Computed values

r2SCAN gives hexagonal BeS (beryllium monosulfide) (space group P63mc) a cell volume per atom of 14.5 Å^3/atom.

PBEsol gives tetragonal IrLaCa3 (space group P4/mmm) a cell volume per atom of 35.3 Å^3/atom.

r2SCAN+rVV10 gives trigonal Hf9Ga5InN9S3Cl3 (space group P-3) a cell volume per atom of 16.8 Å^3/atom.

r2SCAN+rVV10 gives Bi7Ga2O11 (space group Cc) a cell volume per atom of 16.4 Å^3/atom.

r2SCAN predicts that fluorite-type cobalt disilicide (space group Fm-3m) has a cell volume per atom of 12.5 Å^3/atom. When it is measured, the volume is 12.87 Å³/atom (diffraction).

r2SCAN gives orthorhombic BeAcLaS4 (space group Imma) a cell volume per atom of 26.1 Å^3/atom.

LDA predicts that tetragonal Pt2NaSi2 (space group I4/mmm) has a cell volume per atom of 17.0 Å^3/atom.

r2SCAN predicts that orthorhombic NiScHo (space group Pnma) has a cell volume per atom of 20.5 Å^3/atom.

r2SCAN predicts that orthorhombic TiKSiO4F (space group Pna21) has a cell volume per atom of 13.9 Å^3/atom.

r2SCAN+rVV10 predicts that orthorhombic HgCs2SiTe4 (space group Fddd) has a cell volume per atom of 40.3 Å^3/atom.

r2SCAN predicts that orthorhombic TaGdO3 (space group Ima2) has a cell volume per atom of 12.9 Å^3/atom.

r2SCAN gives rhombohedral SnLi3Sb3Te7 (space group R3) a cell volume per atom of 29.5 Å^3/atom.

r2SCAN gives KCdBr3 (space group R-3) a cell volume per atom of 33.9 Å^3/atom.

r2SCAN gives CrH3 (space group R-3c) a cell volume per atom of 8.0 Å^3/atom.

r2SCAN gives TlSe-type In0.5Ga0.5Te (space group I4/mcm) a cell volume per atom of 30.9 Å^3/atom.

r2SCAN gives hexagonal Ti2ScB2N2 (space group P63/mmc) a cell volume per atom of 9.6 Å^3/atom.